First-principles data

K2S in Fm-3m, No. 225
functional: GGA-PBEsol
frequency of the lowest Γ-point optical mode (negative values denote imaginary frequencies): 128.5 cm⁻¹
directionally averaged lattice thermal conductivity κ_L at 300 K: 3.867 W/(m K)
average κ_L at 300 K (isotopically pure): 3.894 W/(m K)

GaIn2P3 in I-4m2
functional: PET-MAD-S 1.6 (machine-learned potential)
average volume per atom: 23.8 Å³ per atom

AgCuAl2 in P3m1, No. 156
functional: EAM (force field)
remark: doubtful: it relaxed to a cell whose proportions differ from the given one's by over 8%
second-order elastic constant C44: 25.52 GPa
VRH Poisson's ratio: 0.361
polycrystalline P-wave velocity: 4.890 km/s
S-wave velocity of the polycrystalline material: 2.278 km/s
Debye temperature from elastic constants: 304.7 K

rock-salt YAs
functional: GGA-PBE
remark: without LO-TO splitting
highest Γ-point phonon frequency: 177 cm⁻¹

Zr2TaC2N in P-3m1, No. 164
functional: r²SCAN
D(E) averaged from about 0.2 eV below to about 0.2 eV above E_F: 0.260 states/eV per atom

Cr3Ga in Pm-3n
functional: GGA-PBEsol
formation energy: -0.08 eV/atom
experiment: formation enthalpy = -47.1 kJ/mol, or -0.122 eV per atom (give or take 0.019, by high-temperature direct synthesis calorimetry)

zinc-blende MgSe in F-43m
functional: GGA-PBEsol
ΔE relative to the B1 phase: 50.15 meV atom⁻¹

wurtzite GaN in P6_3mc, No. 186, at a pressure of 6 GPa
functional: GGA-PBEsol
volume strain ε_V: -2.898 %

Nb2MoB6 in R-3m, No. 166
functional: vdW-DF-C09
formation energy: -0.66 eV/atom

ZnSiN2 in R3m, No. 160, ε_biax = +3% in the (11-20) plane
functional: GGA-PBEsol
modulus of rigidity (Hill average): 89.31 GPa
Young's modulus E in the Hill approximation: 221.6 GPa
total energy per atom referenced to zero strain: 19.82 meV atom⁻¹
mean in-plane stress (negative in compression): 10.23 GPa
VRH Poisson's ratio: 0.240

Ni3CdP in Pm-3m
functional: LDA
D(E) averaged from about 0.2 eV below to about 0.2 eV above E_F: 0.445 states/eV per atom

TiCl2 in Fm-3m
functional: rSCAN
magnetic moment per atom: 0.67 Bohr magnetons per atom

HfWMoC3 in P3m1
functional: GGA-PBEsol
second-order elastic constant C33: 502.3 GPa
second-order elastic constant C44: 203.6 GPa
intraband plasma frequency ω_p (isotropic average): 5.272 eV
Drude ħω_p (ab-plane component): 5.356 eV
intraband plasma frequency ω_p (E ∥ c): 5.099 eV
directionally averaged resistivity–mean free path product: 8.866 10⁻¹⁶ Ω m²

TiNbSi in P3m1, No. 156
functional: r²SCAN
D(E) averaged from about 0.2 eV below to about 0.2 eV above E_F: 0.655 states/eV per atom
Fermi-surface average of v_F: 4.100 10⁵ m/s
modulus of rigidity (Hill average): 34.53 GPa
Young's modulus E in the Hill approximation: 94.99 GPa
second-order elastic constant C11: 178.0 GPa
second-order elastic constant C12: 78.23 GPa

CuPt-ordered GaAlAs2 in R3m
functional: GGA-PBEsol
unit cell dimension a: 4.008 Å
lattice parameter c: 19.63 Å
density: 4.496 g/cm^3
mean nearest-neighbour distance: 2.454 Å

B2 YRh
functional: GGA-PBE
average volume per atom: 20.3 Å³ per atom
experiment: volume = 19.77 Å³/atom (diffraction)